First-principles data

Task: estimate the PBE result for RuFe₂Pd (P4/mmm) (-1.6% (001) biaxial strain) (remark: doubtful).
Answer: theoretical VBM–CBM gap 0.0 eV

Task: estimate the PET-OMAD-S+D3(BJ) (machine-learned potential) result for NaKTa₂O₆ (R3) (pressure: 2 GPa).
Answer: atomic volume 12 Å³/atom

Task: estimate the revPBE result for TaNbFe₄In₂ (R3̄m) (+2.4% (0001) biaxial strain).
Answer: theoretical VBM–CBM gap 0.0 eV

Task: estimate the HSE06 result for TaNbN₂ (P4/mmm).
Answer: theoretical VBM–CBM gap 0.0 eV

Task: estimate the r²SCAN result for Ba₃ZrTi₂O₉ (Pmm2) (-2.4% uniaxial strain parallel to [010]) (remark: doubtful).
Answer: hole eff. mass (directional harmonic avg.) 1.353 m₀

Task: estimate the MACE-MPA-0 (machine-learned potential) result for CoNiSiS₄ (Cm).
Answer: frequency of the lowest Γ-point optical mode (negative values denote imaginary frequencies) 88.09 cm-1

Q: What does PBEsol give for spinel LiV₂O₄?
A: The magnetization M is 0.4 μB per atom.

Task: estimate the HSE06@PBE result for a sheet of GaS (uniaxial strain of +1.5% in the sheet plane, transverse to the shortest primitive vector).
Answer: theoretical smallest valence-to-conduction band gap at the same k-point 3.702 eV

Task: estimate the PBEsol result for BaCoHfO4 (I4mm).
Answer: ΔEf -2.4 eV atom⁻¹

Task: estimate the GW (G₀W₀@PBEsol) result for WMoS₂Se₂ (Cm).
Answer: theoretical smallest valence-to-conduction band gap at the same k-point 1.749 eV
In the lab, WMoS2Se2 (alloy, P63/mmc) shows an optical gap of 1.74 eV (nanostructure, UV-Vis absorbance).

Q: What does PBE give for Pt₄GeSi₃ (Pm) (-1% (001) biaxial strain)?
A: The atomic volume is 16 Å³/atom.

Q: What does r²SCAN give for YScIn₂N₄ (Pm) (+1.5% (001) biaxial strain)?
A: The a-axis length is 5.817 Å, the b is 3.389 Å, the c-axis lattice parameter is 10.84 Å, the crystal density is 6.616 g cm⁻³, the nearest-neighbor distance averaged over all atoms is 2.331 Å and the shortest In nearest-neighbour distance is 2.310 Å.

Q: What does revPBE give for a sheet of In₂Te₃ (+0.75% in-plane biaxial strain)?
A: The electron work function is 5.1 eV.

Task: estimate the PBE result for TaIrSi2 (Pmn21).
Answer: maximum distance from Si to its first-shell neighbors 2.787 Å

Task: estimate the PBEsol result for Ru₂PtNi (P3m1) (-0.5% (0001) biaxial strain).
Answer: average electron speed at the Fermi level 3.176 10⁵ m/s, strain energy Es 1.174 meV per atom and mean in-plane normal stress in the tension-positive convention -2.735 GPa

Task: estimate the vdW-DF-cx result for Janus SnSSe.
Answer: atomic volume 25 Å³/atom

Task: estimate the PBE result for Cu₆InBi (Pmm2) ((001) plane strained biaxially by +3%, remaining dimensions unchanged).
Answer: DOS within ~0.2 eV of EF 0.307 states/eV per atom, strain energy Es 15.76 meV per atom and mean in-plane normal stress in the tension-positive convention 5.270 GPa

Task: estimate the PBE result for Ga₃Al₂N₅ (I4̄m2) (+1% uniaxial strain parallel to [001]).
Answer: hole eff. mass (directional harmonic avg.) 0.499 m₀, strain energy Es 0.571 meV per atom and uniaxial stress (+ tensile, − compressive) 1.693 GPa

Task: estimate the r²SCAN result for a sheet of SnBiSbS₄ (remark: doubtful).
Answer: valence band maximum below the vacuum level 6.0 eV

Task: estimate the rSCAN result for Ag2Ga (P-62m) (at 1.5 GPa) (remark: doubtful).
Answer: DOS at EF 0.340 states/eV per atom

Q: What does PBEsol give for polar orthorhombic ZrO₂ (+0.5% (001) biaxial strain)?
A: The maximum distance from O to its first-shell neighbors is 2.257 Å and the strain perpendicular to the (001) plane is -0.316 %.

Task: estimate the PBE result for ScBi₂FeO₆ (R3).
Answer: a-axis length 5.712 Å, c-axis lattice parameter 14.41 Å, crystal density 7.519 g cm⁻³ and nearest-neighbor distance averaged over all atoms 2.071 Å

Task: estimate the HSE06@PBE result for InSbSe₂Te (R3m) ((0001) plane strained biaxially by +2%, remaining dimensions unchanged) (remark: doubtful: the step to a band edge, which was taken from another method's bands, may not hold here).
Answer: theoretical smallest valence-to-conduction band gap at the same k-point 0.618 eV

Q: What does LDA give for GaAl₂BN₄ (P3m1) (remark: doubtful)?
A: The CBM effective mass is 0.34 m₀.